DFT results

Task: estimate the MACE-MPA-0 (machine-learned potential) result for Fe$_2$CuPtB$_4$ (space group Pm).
Answer: G$_{VRH}$ 65.34 GPa and Young's modulus E in the Hill approximation 179.3 GPa

Q: What does MACE-MPA-0 (machine-learned potential) give for TaSi2C3 (space group P3m1)?
A: The G$_{VRH}$ is 77.42 GPa, the Young's modulus E in the Hill approximation is 203.2 GPa, the c$_{11}$ is 321.3 GPa, the c$_{12}$ is 118.0 GPa, the c$_{13}$ is 116.6 GPa and the c$_{33}$ is 282.4 GPa.

Task: estimate the PET-OMat-S (machine-learned potential) result for Sc$_3$InAlN$_5$ (space group R3m).
Answer: G$_{VRH}$ 113.9 GPa, Young's modulus E in the Hill approximation 286.1 GPa, c$_{11}$ 373.9 GPa, c$_{12}$ 124.6 GPa, c$_{13}$ 90.29 GPa and c$_{33}$ 397.2 GPa

Task: estimate the SevenNet-0 (machine-learned potential) result for Be$_3$CuO$_4$ (space group Amm2) (remark: doubtful: the cell is unstable against strain in DFT).
Answer: G$_{VRH}$ 54.72 GPa and Young's modulus E in the Hill approximation 146.9 GPa

Q: What does GGA-PBE give for In$_3$GaAs$_4$ (space group P$\bar{4}$3m) (remark: doubtful)?
A: The G$_{VRH}$ is 21.03 GPa, the Young's modulus E in the Hill approximation is 55.48 GPa, the c$_{11}$ is 71.44 GPa, the c$_{12}$ is 40.93 GPa, the c$_{44}$ is 26.08 GPa and the ν$_H$ is 0.319.

Experimentally, ZnTe (F-43m) has a shear modulus of 23.4 GPa, a Young's modulus of 61.1 GPa, a C44 of 31.2 GPa (cubic) and a Debye temperature of 223 K.
Q: What does PW91 give for ZnTe (space group F-43m)?
A: The G$_{VRH}$ is 23.39 GPa, the Young's modulus E in the Hill approximation is 60.57 GPa, the c$_{44}$ is 31.19 GPa, the polycrystalline transverse sound velocity is 2.100 km s⁻¹ and the elastic Debye temperature θ$_D$ is 224.1 K.

Q: What does MACE-MPA-0 (machine-learned potential) give for Ca$_2$ScNbO$_6$ (space group Pmm2)?
A: The G$_{VRH}$ is 35.37 GPa, the Young's modulus E in the Hill approximation is 92.97 GPa, the ν$_H$ is 0.314, the v$_L$ (polycrystal) is 5.904 km s⁻¹, the polycrystalline transverse sound velocity is 3.074 km s⁻¹ and the elastic Debye temperature θ$_D$ is 425.6 K.

Q: What does PET-MAD-S 1.6 (machine-learned potential) give for YInB$_2$N$_4$ (space group P2/m)?
A: The G$_{VRH}$ is 35.20 GPa and the Young's modulus E in the Hill approximation is 96.47 GPa.